Simulation summary

rev-vdW-DF2 run on Pb2InVO6 in Pmm2, ε_biax = +2% in the (001) plane finished: volume per atom = 14.8 Å³ per atom
GGA-PBEsol run on rutile VO2 in P42/mnm, ε_biax = +2.4% in the (001) plane finished: magnetization M = 0.31 μ_B/atom
GGA-PBEsol run on TiMoN2 in Cc finished: volume per atom = 9.6 Å³ per atom
PET-OMat-S (machine-learned potential) run on Hf3CN2 in P-3m1, [0001] axis strained by +2%, remaining dimensions unchanged finished: total energy per atom referenced to zero strain = 6.034 meV/atom, σ (uniaxial, tension positive) = 7.996 GPa
PET-OMat-S+D3(BJ) (machine-learned potential) run on chalcopyrite CuInSe2, ε_biax = -0.75% in the (001) plane (remark: without LO-TO splitting) finished: maximum zone-center phonon frequency (no LO-TO splitting) = 215 1/cm [measured: unstrained CuInSe2 (I-42d): highest zone-centre phonon = 212 cm⁻¹ (unpolarised far-infrared reflectivity)]
LDA run on wurtzite SiGe in P63mc, -2% uniaxial strain along [1-100] finished: total energy per atom referenced to zero strain = 4.317 meV/atom, σ (uniaxial, tension positive) = -3.364 GPa
GGA-PBEsol run on Pt2LiIn in P4/mmm finished: calculated band gap Eg = 0.00 eV
LDA run on Ti2Si3C3Sn2 in R3m finished: formation energy from the elements = 0.46 eV atom⁻¹
HSEsol run on K2AuGaH6 in Fm-3m, under 3 GPa finished: calculated band gap Eg = 0.00 eV
PBE+U run on Sr4Fe6O13 in Fmm2 finished: maximum local spin moment = 4.210 Bohr magnetons
GGA-PBE run on KAu3S2 in C2/m, same cell size and shape as RbAu3S2 finished: calculated band gap Eg = 1.30 eV
MACE-MPA-0 (machine-learned potential) run on HfGeSi2O8 in P1 finished: incompressibility = 204 GPa
HSE run on Tl3CeF6 in Fm-3m, under 1 GPa finished: maximum local spin moment = 0.904 Bohr magnetons
AM05 run on RuNiGe2 in P21, ε_biax = -1.5% in the (010) plane (remark: doubtful) finished: N(E) within ~0.2 eV of EF = 0.196 states/eV per atom
LDA run on NaCl-type YSe finished: volume per atom = 22.4 Å³ per atom [measured: volume = 23.19 Å³/atom (diffraction)]
GGA-PBEsol run on TaNbC in P3m1, P3m1 site ordering, fraction of unlike pairs = 50% finished: volume per atom = 13.7 Å³ per atom
GGA-PBE run on ordered In0.25Ga0.75Sb in Pm, -1.5% [001] uniaxial strain finished: total energy per atom referenced to zero strain = 1.460 meV/atom, σ (uniaxial, tension positive) = -0.918 GPa
LDA run on ordered Mg0.5Zn0.5O in P-3m1, +2.4% [11-20] uniaxial strain finished: calculated min. direct gap = 1.740 eV [measured: Mg0.5Zn0.5O (alloy, P63mc): band gap = 4.5 eV (film)]
GGA-PBEsol run on L10 TiAl finished: C13 = 91.72 GPa, C33 = 176.0 GPa, C44 = 120.8 GPa, VRH Poisson's ratio = 0.250, longitudinal sound velocity vl (polycrystalline) = 7.418 km/s, polycrystalline transverse sound velocity = 4.280 km/s [measured: TiAl (γ, P4/mmm): Poisson's ratio = 0.238]
GGA-PBEsol run on Al6InN7 in R-3m, under 6 GPa finished: effective mass of electrons = 0.69 m_0
GGA-PBEsol run on Fe in Fm-3m finished: N(E) within ~0.2 eV of EF = 1.637 states/eV per atom, average Fermi velocity = 3.694 10⁵ m/s, G_Hill = 192.1 GPa, Hill Young's modulus EH = 479.3 GPa, C11 = 473.9 GPa, C12 = 238.2 GPa [measured: Fe (Im-3m): shear modulus = 80 GPa (99.9+% purity), Young's modulus = 211 GPa (electrolytic iron)]
GGA-PBE run on SnSi5C6 in Cm finished: calculated band gap Eg = 1.37 eV
LDA run on Cs2PtI6 in Fm-3m, (111) biaxial strain, ε∥ = +2.4%, ε⊥ = 0 finished: calculated band gap Eg = 0.00 eV [measured: unstrained Cs2PtI6 (Fm-3m): band gap = 1.3 eV (powder, experimental gap)]
EAM (force field) run on Fe2CoNi in P4/mmm finished: volume per atom = 11.4 Å³ per atom